Simulation summary

[r2SCAN+rVV10] ordered In0.5Al0.5O (I4mm), at 8 gigapascals: theoretical lowest direct bandgap = 3.521 eV
[PW91] ordered Hf0.25Zr0.25Ti0.5O2 (C222), ε_[001] = +1.2%, uniaxial: theoretical lowest direct bandgap = 2.203 eV
[HSE06+D3(BJ)-ATM] BiNbC2 (P63mc), at 1 gigapascals: theoretical lowest direct bandgap = 1.350 eV
[SCAN] ordered GeSe0.5Te0.5 (Cm), [100]–[010] shear strain: +3.6% (remark: doubtful: a label or description may not fit the structure that was computed): theoretical lowest direct bandgap = 0.644 eV
[GGA-PBEsol] KLuTi2O6 (Amm2): theoretical lowest direct bandgap = 2.830 eV
[HSE06] YOI (P4/nmm), with the lattice vectors of LaOI: theoretical lowest direct bandgap = 4.235 eV
[GGA-PBE] TiO2 (P42/nmc), at 8 gigapascals: theoretical lowest direct bandgap = 2.434 eV [measured: TiO2 (anatase, I41/amd) at ambient pressure: smallest direct gap = 3.5 eV]
[GGA-PBE] Ba2ZrSi2O8 (P4bm): theoretical lowest direct bandgap = 4.576 eV
[GW (G0W0@PBE)] MgZn2O3 (P3m1), at 4 GPa: theoretical lowest direct bandgap = 2.798 eV [measured: MgZn2O3 (alloy, P63mc): band gap = 3.99 eV (film, optical transmission)]
[HSE06@PBE] MgInAlO4 (Imma): theoretical lowest direct bandgap = 4.297 eV
[revPBE] AlGa2P2As (Imm2): theoretical lowest direct bandgap = 1.421 eV
[PBE+D3(BJ)] Na2H2OSe (Pm): theoretical lowest direct bandgap = 2.745 eV
[HSE06] GeBi2Sb2Te7 (P-3m1) (remark: doubtful: the step to a band edge, which was taken from another method's bands, may not hold here): theoretical lowest direct bandgap = 0.539 eV
[r²SCAN] SnHgSeTe, freestanding sheet, ε_biax = +2.25% in plane: theoretical lowest direct bandgap = 0.646 eV
[HSE06] monoclinic Li2MnO3: theoretical lowest direct bandgap = 4.273 eV, maximum local spin moment = 2.872 μB [measured: band gap = 2.17 eV (powder, diffuse reflectance), ordered moment = 2.29 μB (for Mn, roughly, at 10 K, by neutron diffraction, on a single crystal)]
[HSE06] beta-quartz GeO2 (P6222): theoretical lowest direct bandgap = 4.743 eV [measured: GeO2 (rutile, P42/mnm): band gap = 4.68 eV (10 K, optical absorption)]
[HSE06] Ge5Si (P3m1), (0001) in-plane biaxial strain of +1%: theoretical lowest direct bandgap = 0.690 eV
[HSE06@PBE] SnGe2SiO8 (C2/m), +0.5% uniaxial strain along [001]: theoretical lowest direct bandgap = 3.707 eV
[LAK] SrAl2SnO6 (R32): theoretical lowest direct bandgap = 1.348 eV
[HSE06] WMoSeTe2S (P3m1), +1.5% biaxial strain in the (0001) plane, other dimensions held: theoretical lowest direct bandgap = 1.074 eV
[GW (G0W0@PBE)] LiAsF6 (R-3), (0001) in-plane biaxial strain of +1.6%: theoretical lowest direct bandgap = 10.67 eV
[GGA-PBE] ordered Mg0.5Zn0.5Se (P3m1), +1% axial strain along [1-100] at fixed cross-section: theoretical lowest direct bandgap = 1.499 eV
[GFN1-xTB (tight binding)] zinc-blende SiGe (F-43m): theoretical lowest direct bandgap = 1.858 eV
[GW (G0W0@LDA)] PbTiO3 (R3m): theoretical lowest direct bandgap = 3.692 eV